First-principles data

formula; symmetry; experimental value; theory; remark; result
TiO2-II; Pbcn; TiO2 (Pbcn): optical gap 3.18 eV (nanostructure, roughly, taken as an indirect gap, at an unstated temperature, by EELS and diffuse reflectance, on a nanocrystalline powder); MGGAC; -; calculated band gap 3.34 eV
CuCdAlTe3; Cm; -; PET-MAD-S 1.6 (machine-learned potential); -; energy of formation -0.47 eV/atom
CGe2Si5; R3m; -; PBEsol; -; energy of formation 0.26 eV/atom
KZnHgAlS4; C2; -; PBEsol+D3(BJ); doubtful: it includes the strain energy of another functional's geometry; energy of mixing from KHg2AlS4 and KZn2AlS4 in the I222 structure 5.147 meV/atom